Crystal & Symmetry & experiment & Method & Result \\
\hline
Mg$_5$Ag$_2$ & Ibam, #72 & - & r2SCAN & partial DOS of Ag 4d states at E$_F$ per eV and Ag atom 0.023 \\
Ni2FeAl & I4/mmm & - & r2SCAN & computed VBM–CBM gap 0.0 eV \\
K$_2$Be$_5$As$_4$ & Cmcm, #63 & - & r2SCAN & m$_e$*[001] 0.39 m0; effective electron mass in the b direction 0.45 m0; electron mass parallel to the a-axis 0.64 m0 \\
RbNbBr$_6$ & F-43m, #216 & - & r²SCAN+SOC & r2SCAN E$_g$ w/ SOC 1.45 eV \\
NaInF$_4$ & P3$_1$, #144 & - & r2SCAN & formation enthalpy -2.9 eV atom⁻¹ \\
Cs$_2$CrCl$_6$ & P6$_3$mc, #186 & - & r²SCAN+U+rVV10 & 300 K effective density of valence-band states N$_V$ 3.8e+20 cm⁻³; energy offset ΔE to the next same-spin valence band 0.00 eV; splitting between the highest spin-up and highest spin-down valence states 0.00 eV \\
Tl$_2$ReBr$_2$Cl$_4$ & I4/mmm, #139 & - & r²SCAN+rVV10 & m$_e$* 2.00 m0 \\
Sn$_5$SeS$_4$ & I4/mmm, #139 & SnS0.8Se0.2 (alloy, orthorhombic, Pnma): smallest direct gap = 1.2 eV (film, UV-Vis transmission) & HSE06 & computed E$_{gap}$ with SO coupling 0.15 eV \\
Sc4ZnC2S & P-6m2 & - & r2SCAN & volume per atom 16 Å3/atom \\
YRhAu$_2$ & I4/mmm, #139 & - & r2SCAN & closest Au–Au contact distance 2.83 Å; nearest-neighbour Y–Rh distance 2.83 Å \\
CoN2Se2 & C2/m & - & r²SCAN+rVV10 & interband imaginary permittivity ε″ at 0.5 eV 5.4; interband imaginary permittivity ε″ at 0.75 eV 1.0; interband imaginary permittivity ε″ at 1 eV 6.5; interband imaginary permittivity ε″ at 1.25 eV 4.6; interband imaginary permittivity ε″ at 1.5 eV 10; interband imaginary permittivity ε″ at 2 eV 9.8 \\
LiTl$_2$SrBr$_5$ & Cmc2$_1$, #36 & - & r²SCAN+rVV10 & energy above the convex hull 25 meV/atom; cohesive energy 3.34 eV atom⁻¹; calculated density 5.29 g/cm^3; formation energy with SOC -1.560 eV atom⁻¹ \\
Zr$_4$C$_3$As & P6$_3$/mmc, #194 & - & r2SCAN & free-carrier plasma energy without interband screening 3.81 eV; lowest bare plasma energy over all polarisations 1.94 eV; energy of the lowest-lying plasmon 19.75 eV; solar-weighted absorptance of an optically thick sample 50 %; visible light transmittance of a 10 nm film 33 %; width of the hyperbolic region 0.36 eV \\
Mg8AuZn2 & C2/m & - & r2SCAN & computed E$_{gap}$ with SO coupling 0.00 eV \\
SrMgGa$_4$ & P6/mmm, #191 & - & r2SCAN & formation enthalpy -0.4 eV atom⁻¹ \\
AgPb$_2$TeO$_6$ & R3, #146 & - & r2SCAN & spin polarisation P(E$_F$) 41 % \\
RbAuNpS$_3$ & Cmcm, #63 & - & HSE06 & computed VBM–CBM gap 1.9 eV \\
Sc$_4$GaC$_2$Sb & P-6m2, #187 & - & r2SCAN & real relative permittivity (n² − k²) at 633 nm -1.5; ε″(633 nm) 15 \\
Pd$_6$Au$_2$In & C2/m, #12 & - & r2SCAN & mean atoms-in-molecules (AIM) charge on Pd -0.07 e; mean atoms-in-molecules (AIM) charge on Au -0.26 e; mean atoms-in-molecules (AIM) charge on In 0.93 e \\
Rb$_4$P$_2$S$_6$·6H$_2$O & P2$_1$/c, #14 & - & r²SCAN shifted to the HSE06 gap & direct absorption onset at α = 1 μm⁻¹ 4.71 eV; computed E$_{onset}$ − E$_g$ 0.15 eV; direct absorption onset at α = 10 μm⁻¹ 4.95 eV; α$_{direct}$ at λ = 589 nm 0.00 per μm; theoretical maximum power conversion efficiency of a 0.5 μm thick solar cell from direct absorption 0.0 % \\
Ra$_2$PoO$_4$ & I4/mmm, #139 & - & r²SCAN shifted to the HSE06 gap & computed E$_{onset}$ − E$_g$ 0.00 eV; direct absorption onset at α = 10 μm⁻¹ 2.69 eV; α$_{direct}$ at λ = 589 nm 9.2 per μm; theoretical maximum power conversion efficiency of a 0.5 μm thick solar cell from direct absorption 30.5 % \\
MgRhIr2 & Imma & - & r2SCAN & Rh 4d electron count per atom (filled states) 8.4; barycentre of the filled part of the Rh 4d band referenced to the Fermi energy -2.70 eV; Ir 5d electron count per atom (filled states) 8.0; barycentre of the filled part of the Ir 5d band referenced to the Fermi energy -3.10 eV \\
Mg$_3$HfPt$_{12}$ & P4/mmm, #123 & - & r2SCAN & lightness (L*) 83; a* coordinate in CIELAB color space -7; CIE b* -2; chroma (C*$_{ab}$) 7 \\
Na3Sc2PuTe6 & C2/m & - & r²SCAN+rVV10 & m$_e$* 11.00 m0 \\